Simulation summary

AgGaOS (001) [No. 14], 8.7 Å thick film by DFT (r2SCAN) -> ionization potential 6.38 eV
Pb4SnSe5 [C2/m], (110) surface, 8.1 Å film by DFT (PBEsol) -> ionization potential 4.66 eV
MgLu<sub>2</sub>TiO<sub>6</sub> (11-20) [No. 148], 8.1 Å thick film by HISS -> ionization potential 7.70 eV
TiVSn2S8 [P2/m], sheet, 1 layer by HSE06+D3(BJ) -> ionization potential 6.92 eV
Al<sub>3</sub>PAs<sub>2</sub> (100) [No. 5], 11.9 Å thick film by DFT (PBEsol) -> ionization potential 5.46 eV
In2PbF4, neutral Pb vacancy in a sheet, 28-atom cell by HISS (remark: doubtful) -> ionization potential 5.56 eV
Cd<sub>5</sub>STe<sub>4</sub> (11-20) [No. 160], 9.0 Å thick film by DFT (LDA) -> ionization potential 5.55 eV
La<sub>2</sub>O<sub>3</sub> (0001) [No. 167], 7.7 Å thick film by r²SCAN+D4 -> ionization potential 3.45 eV
MgZn<sub>2</sub>P<sub>2</sub> (11-20) [No. 164], 9.8 Å thick film by HISS -> ionization potential 5.13 eV
ScInS<sub>2</sub> (11-20) [No. 194], 7.3 Å thick film by DFT (PBEsol) -> ionization potential 4.53 eV
ThNAt [P4/nmm], sheet, 1 layer by rVV10 -> ionization potential 5.76 eV
InAl<sub>2</sub>B<sub>2</sub>As<sub>5</sub> (11-20) [No. 160], 7.6 Å thick film by DFT (PBEsol) -> ionization potential 5.12 eV
HfZrSn<sub>2</sub>S<sub>8</sub> (100) [No. 119], 12.5 Å thick film by hybrid DFT (HSE06) -> ionization potential 6.61 eV
TlAsTe<sub>2</sub> (11-20) [No. 160], 4.2 Å thick film by hybrid DFT (HSE06) -> ionization potential 5.25 eV
Cd<sub>4</sub>HgS<sub>2</sub>Se<sub>3</sub> (11-20) [No. 160], 4.2 Å thick film by BLYP -> ionization potential 5.52 eV
LiCaCoH<sub>6</sub>, slab cut parallel to the (110) plane, approximately 9 Å thick, with F on the outermost H sites by DFT (r2SCAN) -> ionization potential 5.57 eV
trirutile NiSb<sub>2</sub>O<sub>6</sub> (100), 4.7 Å thick film by hybrid DFT (HSE06) -> ionization potential 8.66 eV
Tl<sub>5</sub>Cl<sub>3</sub>Br<sub>2</sub> (010) [No. 12], 6.6 Å thick film by vdW-DF2 -> ionization potential 5.94 eV
BaZnSi (11-20) [No. 194], 8.6 Å thick film by BEEF-vdW -> ionization potential 3.22 eV
CoPSe (100) [No. 14], 5.5 Å thick film by hybrid DFT (HSE06) -> ionization potential 5.30 eV
SrLaAgSTe<sub>2</sub> (010) [No. 63], 7.2 Å thick film by HISS -> ionization potential 4.81 eV
W2S3Se [Pc], sheet, 2 layers by revTPSS (remark: doubtful) -> ionization potential 4.88 eV
lithium niobate-type MgTiO<sub>3</sub> (11-20), 5.1 Å thick film by HISS -> ionization potential 8.35 eV
SrTiO<sub>3</sub> (10-11) [No. 148], 4.4 Å thick film by PBEsol+U -> ionization potential 4.61 eV [lab value: SrTiO3 (cubic perovskite, Pm-3m): ionisation energy = 7.5 eV ((001) face, photoelectron spectroscopy)]
MnS<sub>2</sub>, free-standing 2D crystal by HISS -> ionization potential 6.26 eV
ZrS<sub>2</sub>I<sub>2</sub>, tellurium dopant on a sulfur site (Te<sub>S</sub>) (site 2 of 2) in a sheet, 1-in-12 replacement by HISS -> ionization potential 6.75 eV
KIrSe<sub>2</sub> (11-20) [No. 166], 7.7 Å thick film by TASK -> ionization potential 3.38 eV
Bi2O2ClBr [P4mm], sheet, 2 layers by PBEsol+D3(BJ) (remark: doubtful) -> ionization potential 7.46 eV
Mo<sub>4</sub>S<sub>5</sub>Se<sub>2</sub>Te, chlorine dopant on a selenium site (Cl<sub>Se</sub>) (site 2 of 2) in a sheet, 1-in-8 replacement by DFT (r2SCAN) (remark: doubtful) -> ionization potential 4.43 eV
Yb<sub>2</sub>Si<sub>2</sub>O<sub>7</sub>, slab cut parallel to the (110) plane, approximately 11 Å thick, with S on the outermost O sites by hybrid DFT (HSE06) (remark: 4f levels left out) -> ionization potential 7.56 eV
CsNiI3 [P63/mmc], (10-10) surface, 6.8 Å film by HSEsol (remark: not the ground state) -> ionization potential 5.54 eV
Fr<sub>4</sub>RbBr<sub>5</sub> (010) [No. 71], 3.6 Å thick film by sX-LDA -> ionization potential 6.25 eV